Computed values

GGA-PBEsol run on Sr2Ca2Ru4SiGe3 (space group I4mm), +2.4% biaxial strain in the (001) plane, other dimensions held finished: average DOS within approximately ±0.4 eV of the Fermi level = 0.413 states/eV per atom, strain energy Es = 15.35 meV per atom, half-trace of the in-plane stress tensor (compression negative) = 4.709 GPa
HSE run on tetragonal YZn2Al2 (space group #139) finished: K0 = 83 GPa
HSE06+D3(BJ) run on CdI2-type hafnium diselenide, at a pressure of 6 GPa (remark: doubtful: the gap is so narrow that the bands may be crossed or inverted) finished: theoretical minimum vertical band gap = 1.650 eV; vs measured: HfSe2 (1T, P-3m1) at ambient pressure: smallest direct gap 2.02 eV (reflectivity)
PET-MAD-S 1.6+D3(BJ) (machine-learned potential) run on orthorhombic Rb2Na2TiSe4 (space group #21) finished: volume per atom = 32.4 Å³/atom
PET-OMat-S (machine-learned potential) run on monoclinic WP4 (space group #12) finished: heat of formation = -0.21 eV/atom
MS2 run on hexagonal CaZnSn (space group #186), at a pressure of 1 GPa finished: volume per atom = 22.8 Å³/atom; vs measured: CaZnSn (P63mc) at ambient pressure: volume 23.86 Å³/atom (diffraction)
r²SCAN run on cubic Rb2PdAgF6 (space group #225) (remark: doubtful: a missing or small moment may come from starting with too little spin, or none) finished: average DOS within approximately ±0.2 eV of the Fermi level = 0.403 states/eV per atom
PET-MAD-S 1.6 (machine-learned potential) run on HfIrCu (space group Cmcm), -2.25% biaxial strain in the (010) plane (remark: without LO-TO splitting) finished: highest optical phonon frequency at Γ = 256 1/cm
GGA-PBEsol run on rhombohedral cadmium cyanamide (space group #166), shear strain of +3% between the [0001] and [11-20] directions (remark: without LO-TO splitting) finished: highest optical phonon frequency at Γ = 2051 1/cm
GGA-PBEsol run on rhombohedral InBNP (space group #160) finished: heat of formation = -0.23 eV/atom
PET-OMAD-S (machine-learned potential) run on KVCl6 (space group R-3) finished: elastic stiffness constant C44 = 8.14 GPa, Poisson's ratio from the Hill-averaged bulk and shear moduli = 0.307, aggregate compressional wave velocity VP = 2.717 km s⁻¹, transverse acoustic velocity vT in polycrystalline form = 1.434 km s⁻¹, elastic Debye temperature θD = 164.9 K
PET-OMat-S (machine-learned potential) run on orthorhombic Hf2Ta2C3N (space group #47) (remark: without LO-TO splitting) finished: highest optical phonon frequency at Γ = 683 1/cm
r²SCAN run on rhombohedral Ni3Zn3Si (space group #166), in the Ni3Zn3Ga lattice (remark: doubtful) finished: average DOS within approximately ±0.2 eV of the Fermi level = 0.477 states/eV per atom
LDA run on tetragonal rubidium lead iodide (space group #140) finished: volume per atom = 43.6 Å³/atom
HSE run on monoclinic CsRbZn2I6 (space group #8) finished: density = 3.788 g cm⁻³, mean nearest-neighbor separation = 2.858 Å, unit-cell edge length a = 16.52 Å, b-axis lattice constant = 8.452 Å, c lattice constant = 6.976 Å, interaxial angle β in the conventional cell = 90.06 degrees
SevenNet-l3i5 (machine-learned potential) run on Co2PbGe2 (space group P-3m1) finished: elastic stiffness constant C11 = 109.3 GPa, elastic stiffness constant C12 = 88.60 GPa, elastic stiffness constant C13 = 80.32 GPa, elastic stiffness constant C33 = 192.8 GPa, elastic stiffness constant C44 = 7.63 GPa
r²SCAN run on monoclinic Li3EuBi2S6 (space group #12) finished: volume per atom = 21.5 Å³/atom
LDA run on triclinic sodium disulfide (space group #2) finished: theoretical band gap = 1.58 eV
r2SCAN+D3(BJ) run on trigonal Hf3SSe4Te (space group #156), under uniaxial strain of +1% in the [11-20] direction finished: volume per atom = 25.7 Å³/atom
TPSS run on cubic MgTaZn2 (space group #225) finished: heat of formation = 0.23 eV/atom
HSE run on Cd2STe (space group R3m) finished: volume per atom = 30.2 Å³/atom
r²SCAN run on orthorhombic RbKAgTiOF5 (space group #44) (remark: doubtful) finished: hole effective mass (harmonic mean over directions) = 1.586 m0
r²SCAN run on tetragonal B2NP (space group #115) (remark: without LO-TO splitting) finished: highest optical phonon frequency at Γ = 988 1/cm
HSE run on triclinic Cs2Ta2TeSSe4 (space group #1) finished: volume per atom = 32.9 Å³/atom